Computed values

* hexagonal GaTe (P63/mmc): GW (G0W0 from r²SCAN) computed smallest valence-to-conduction band separation at the same k-point 1.73 eV, VBM quasiparticle weight Z 0.78, Z(CBM) 0.79, computed band gap in the presence of spin-orbit coupling 1.06 eV, computed minimum direct band gap with spin-orbit coupling 1.64 eV; vs measured: GaTe (P63/mmc): smallest direct gap = 1.45 eV (film, optical transmission)
* Na4Ag2BiAs (Amm2): HSE computed smallest valence-to-conduction band separation at the same k-point 1.09 eV, computed band gap in the presence of spin-orbit coupling 0.83 eV, computed minimum direct band gap with spin-orbit coupling 0.90 eV